Computed values

Sn3As4 (tin arsenide) (P63/m) by PBE+D3 => density of states N(E) averaged over approximately EF ± 0.4 eV 0.292 states/eV per atom
AlB2-type VB2 (P6/mmm), +1.6% [1-100] uniaxial strain by PBE => mean atomic volume 8 Å3/atom; vs measured: unstrained VB2 (P6/mmm): volume 7.93 Å³/atom (295 K, diffraction)
MoSSe, two-dimensional crystal, at the lattice parameters of GeSSe by PBEsol (remark: doubtful) => density of states N(E) averaged over approximately EF ± 0.2 eV 0.381 states/eV per atom
antiperovskite Co4N, at the lattice parameters of Mn4N by PBEsol => elastic stiffness constant C44 87.89 GPa, largest local spin magnetic moment μ_spin 1.940 Bohr magnetons, Poisson's ratio from the Hill-averaged bulk and shear moduli 0.303, longitudinal sound velocity vl (polycrystalline) 6.815 km/s, vt (polycrystal) 3.625 km/s, θD from elastic constants 559.6 K; vs measured: Co4N (Pm-3m): ordered moment 1.75 μB (film, for Co, 17 K, polarised neutron reflectivity at 0.5 T)
Sc2SeTe2, two-dimensional crystal, uniaxial strain εyy = +1%, y in-plane and ⊥ shortest lattice vector by PBE => calculated Eg^dir 1.096 eV
ordered W0.5Mo0.5S2, two-dimensional crystal, biaxial strain ε∥ = -1.5% by PBE (remark: doubtful) => electron band mass 0.70 m_e
BaPdF4 (I4/mcm), -1.5% biaxial strain in the (110) plane by PBE => lattice strain perpendicular to the (110) planes 1.480 %
intermetallic Mg5In (P-62m), under biaxial strain of +1.6% in the (0001) plane by PBEsol (remark: doubtful) => density of states N(E) averaged over approximately EF ± 0.2 eV 0.424 states/eV per atom
ordered GaSb0.8As0.2 (R3m) by PBE => enthalpy of formation -0.2 eV/atom
intermetallic Au2Ag7Sn3 (Amm2), +2.4% shear deformation between [010] and [100] by r²SCAN (remark: doubtful) => density of states N(E) averaged over approximately EF ± 0.4 eV 0.273 states/eV per atom
Ta2WMo3C6 (tantalum tungsten molybdenum carbide) (Cm), +1.5% [001] uniaxial strain by PET-OMat-S (machine-learned potential) => mean atomic volume 11 Å3/atom
PtRhP2F2 (P3m1), at 1.5 GPa by rev-vdW-DF2 => density of states N(E) averaged over approximately EF ± 0.2 eV 0.392 states/eV per atom
Co (Fm-3m) by PBEsol => net magnetization 1.6 μB/atom; vs measured: saturation moment per atom 1.75 μB (fcc, 0 K)
MoReTe4 (molybdenum rhenium telluride) (P-6m2) by rev-vdW-DF2 => enthalpy of formation 0.0 eV/atom
ordered In0.5Ga0.5S (P-6m2), -2.25% [1-100] uniaxial strain by PBE+D3 => calculated energy band gap 1.2 eV
D022 TaAl3 (I4/mmm), +2% uniaxial strain along [001], other dimensions held by PBE => minimum optical phonon frequency ω_min at the Γ point (imaginary modes negative) 147.6 cm-1
NbSTe (P-6m2) by optB86b-vdW => density of states N(E) averaged over approximately EF ± 0.2 eV 1.207 states/eV per atom
ordered Sc0.6In0.4N (R-3m), under biaxial strain of +1.5% in the (0001) plane by PET-MAD-S 1.6 (machine-learned potential) => strain energy Es 7.137 meV/atom, mean in-plane stress (negative in compression) 6.347 GPa
AuSi2N3 (Cmc21), under biaxial strain of +2.4% in the (100) plane by PBEsol => strain energy Es 11.27 meV/atom, mean in-plane stress (negative in compression) 7.170 GPa
MnPTe3 (C2/m) by SevenNet-l3i5 (machine-learned potential) (remark: doubtful: it includes the strain energy of another functional's geometry) => enthalpy of formation 0.0 eV/atom
ScGe (scandium germanide) (Fm-3m) by LDA => mean atomic volume 20 Å3/atom
A-La2O3 by GW (G₀W₀@PBE) => calculated energy band gap 5.2 eV; vs measured: band gap 6.0 eV (approximate)
ordered Al0.5In0.5N (P4/mmm) by PET-OMat-S (machine-learned potential) => mean atomic volume 11 Å3/atom
Sb2S3 (R-3m), under biaxial strain of -2.4% in the (0001) plane by PBE+D3(BJ) (remark: without LO-TO splitting) => highest Γ-point phonon frequency 306 cm-1